DFT results

With HSE, we obtain for orthorhombic cesium gold bromide Cs4AuBr3 (space group Cmmm, #65) (remark: without LO-TO splitting) a highest phonon wavenumber at q = 0 (without LO–TO splitting) of 77 cm⁻¹.
Calculations on hexagonal intermetallic BaAg2Al3 (space group P6/mmm, #191) with PET-OMat-S (machine-learned potential) yield a bulk modulus B of 62 GPa.
Calculations on monoclinic Cu2ZnI3Cl (space group Cm, #8) with PET-OMat-S+D3(BJ) (machine-learned potential) yield a shear modulus (VRH average) of 12.41 GPa, a VRH-averaged elastic modulus E of 32.74 GPa, a maximum zone-centre vibrational frequency of the computational cell of 235.3 cm⁻¹, an energy of mixing ΔE_mix (reference states: Cu2ZnI4 and Cu2ZnCl4, both in space group P-42m) of 15.53 meV per atom, a Poisson's ratio (Voigt–Reuss–Hill average) of 0.319 and a longitudinal wave speed c_L in a polycrystal of 2.996 km s⁻¹.
With GGA-PBEsol, we obtain for orthorhombic Hf3ZrCN3 (space group Pmmm, #47) an elastic-constant Debye temperature T_D of 562.3 K.
Calculations on rhombohedral Ga3AlP2Sb2 (space group R3m, #160) with r2SCAN+rVV10 yield a V/N of 24.3 Å^3/atom.
With HSE, we obtain for monoclinic strontium orthogermanate (Sr2GeO4) (space group P2_1/m, #11) a theoretical electronic band gap of 5.35 eV.
With r²SCAN, we obtain for monoclinic Cs2Be2Br5Cl (space group Cm, #8) a ρ of 3.593 g/cc, a mean nearest-neighbour distance of 2.438 Å, a lattice parameter a of 14.22 Å, a b lattice parameter of 7.554 Å, a unit-cell parameter c of 6.188 Å and a conventional-cell β of 91.19 deg.
Calculations on TiVBr6 (space group P-31m) with r2SCAN+D3(BJ) yield a maximum zone-centre vibrational frequency of the computational cell of 310.6 cm⁻¹ and a largest on-site spin moment of 2.341 μ_B.
With rev-vdW-DF2, we obtain for monoclinic diindium trioxide (In2O3) (space group C2/m, #12) a theoretical minimum direct band gap of 0.744 eV. In the lab, In2O3 (cubic bixbyite, Ia-3) shows a band gap of 2.7 eV (single crystal, photoemission).
Calculations on cubic In4PTe3 (space group Pm-3m, #221) with DFT-LDA yield an aggregate shear-wave velocity V_S of 1.924 km s⁻¹ and an elastic-constant Debye temperature T_D of 215.3 K.
With r²SCAN, we obtain for tetragonal scheelite BiVO4 (space group I41/a) (+3% biaxial strain in the (110) plane) a unit-cell parameter c of 11.97 Å, a ρ of 6.772 g/cc, a mean nearest-neighbour distance of 1.825 Å, a shortest V–neighbor distance in the first coordination shell of 1.688 Å, a maximum first-shell V–neighbour separation r_max of 1.766 Å and an out-of-plane strain normal to (110) of -1.728 %. In the lab, unstrained BiVO4 (pucherite, Pbcn) shows a density of 6.69 g/cm³. In the lab, unstrained BiVO4 (tetragonal scheelite type, I41/a) shows a = 5.147, c = 11.722 Å.
With revTPSS, we obtain for Rb2YGaBr6 (space group R-3) (remark: doubtful: it includes the strain energy of another functional's geometry) an E_form of -1.70 eV per atom.
With GGA-PBEsol, we obtain for tetragonal intermetallic Sc2RuCd2 (space group I4/mmm, #139) a frequency of the lowest Γ-point optical mode (negative values denote imaginary frequencies) of 83.30 cm⁻¹.
With r2SCAN+rVV10, we obtain for alpha-molybdenum(IV) telluride (biaxially strained by -3% in the (0001) plane, cell otherwise fixed) a mean nearest-neighbour distance of 2.703 Å, a shortest Te–neighbor distance in the first coordination shell of 2.703 Å and a maximum first-shell Te–neighbour separation r_max of 2.703 Å.
Calculations on monoclinic strontium zinc lead sulfide Sr2ZnPbS4 (space group P2/m, #10) with rev-vdW-DF2 yield a theoretical minimum direct band gap of 2.011 eV.
Calculations on tetragonal indium aluminum phosphide In3Al2P5 (space group I-4m2, #119) ((001) biaxial strain, ε = -1%) with r²SCAN yield a frequency of the lowest Γ-point optical mode (negative values denote imaginary frequencies) of 57.98 cm⁻¹, a mean clamped-ion dielectric constant of 8.559 and a directionally averaged long-wavelength refractive index of 2.925.
Calculations on trigonal GaAl2PBi2 (space group P3m1, #156) with GGA-PBEsol yield an E_form of 0.03 eV per atom.
Calculations on orthorhombic intermetallic Pt2Ni2CuRu3 (space group Fmmm, #69) with PET-MAD-S 1.6 (machine-learned potential) yield a V/N of 13.0 Å^3/atom.
Calculations on trigonal Ta2HfSi2C5 (space group P3m1, #156) with r2SCAN+SOC yield an E_form of -0.13 eV per atom.
Calculations on AgCu2PS4 (space group Pmn21) (+1.6% uniaxial strain along [010]) with r²SCAN yield a V/N of 18.6 Å^3/atom.
With r²SCAN, we obtain for rhombohedral CuInAl3GaO8 (space group R3m, #160) an E_form of -2.45 eV per atom.
Calculations on orthorhombic barium strontium cadmium sulfide Ba2SrCdS4 (space group Cmmm, #65) with GGA-PBEsol yield an E_form of -1.65 eV per atom.
Calculations on Cu2HgSiSe4 (space group I-42m) with HISS yield a V/N of 22.5 Å^3/atom.
With rVV10, we obtain for trigonal AcF2I (space group P-3m1, #164) (ε_[1-100] = -1.6%, uniaxial) a frequency of the lowest Γ-point optical mode (negative values denote imaginary frequencies) of 34.26 cm⁻¹.
With r²SCAN, we obtain for cubic intermetallic TiPt2In (space group Fm-3m, #225) (with the lattice vectors of TiNi2In) a frequency of the lowest Γ-point optical mode (negative values denote imaginary frequencies) of 100.6 cm⁻¹.
With GGA-PBEsol, we obtain for rhombohedral barium fluosilicate (BaSiF6) (space group R-3m, #166) (ε_[0001] = +1%, uniaxial) a V/N of 13.0 Å^3/atom. In the lab, unstrained BaSiF6 (R-3m) shows a volume of 13.08 Å³/atom (diffraction).
With HSE, we obtain for rhombohedral barium lanthanum telluride BaLaTe2 (space group R-3m, #166) ((0001) biaxial strain, ε = -1%) (remark: without LO-TO splitting) a highest phonon wavenumber at q = 0 (without LO–TO splitting) of 141 cm⁻¹.
Calculations on monoclinic tin dibromide (SnBr2) (space group C2/m, #12) (with the lattice vectors of SnCl2) with HISS yield a theoretical electronic band gap of 2.10 eV. Measurements on unstrained SnBr2 (Pnma) find a band gap of 3.4 eV.
With GGA-PBEsol, we obtain for orthorhombic Rb4K2Au4BrCl (space group Imm2, #44) an electron effective mass m* of 0.33 m0.
Calculations on trirutile-type MgBi2O6 (ε_[001] = +1%, uniaxial) with r²SCAN yield a mean lateral strain ε_lat of -0.348 %.
With r²SCAN, we obtain for tetragonal lanthanum nickel germanide LaNiGe (space group I4_1md, #109) (with the lattice vectors of LaIrGe) a 300 K lattice-scattering resistivity in the basal plane of 130.7 micro-ohm cm, a phonon-limited electrical resistivity ρ_c at 300 K of 206.3 micro-ohm cm, an electron-phonon coupling constant λ of 0.996 and a conduction-electron mean free path at 300 K of 1.790 nm.
Calculations on tetragonal YGeS (space group P4/nmm, #129) with HSE yield an E_form of -1.49 eV per atom.